TaNbN in P-3m1
functional: LAK
mean atomic volume: 14.0 Å³/atom

PNSe in P32
functional: SevenNet-l3i5 (machine-learned potential)
mean atomic volume: 19.1 Å³/atom

CuBiW₂O₈ in P1, +0.5% (001) biaxial strain
functional: r²SCAN
mean atomic volume: 13.4 Å³/atom
measured: unstrained CuBiW2O8 (P1): volume = 13.12 Å³/atom (diffraction)

VNi₆Bi in P4/mmm, -1% (001) biaxial strain
functional: DFT-LDA
mean atomic volume: 11.7 Å³/atom

BaCdSe₂O₆ in R-3
functional: SevenNet-0+D3(BJ) (machine-learned potential)
mean atomic volume: 16.7 Å³/atom
measured: BaCdSe2O6 (Pnma): volume = 16.10 Å³/atom (273 K, diffraction)

SrHfSb in I4/mmm
functional: GGA-PBEsol
mean atomic volume: 28.2 Å³/atom

K₂CaCdSb₂ in P-4m2, uniaxially strained by +1.2% along [100]
functional: AM05
mean atomic volume: 34.5 Å³/atom

FePt₂ in C2/m
functional: r²SCAN
mean atomic volume: 14.4 Å³/atom

Zn₂GeSeS₃ in Cm
functional: HSE
mean atomic volume: 22.5 Å³/atom

Ba₂Ag in I4/mmm
functional: HSE
mean atomic volume: 45.1 Å³/atom

BeH2 in I-42d, -1.2% uniaxial strain along [100]
functional: GGA-PBEsol
mean atomic volume: 7.5 Å³/atom
measured: unstrained BeH2 (Ibam): volume = 8.09 Å³/atom (diffraction)

Na2YBiO4 in P2/m, at 2.5 GPa
functional: DFT-LDA
mean atomic volume: 13.4 Å³/atom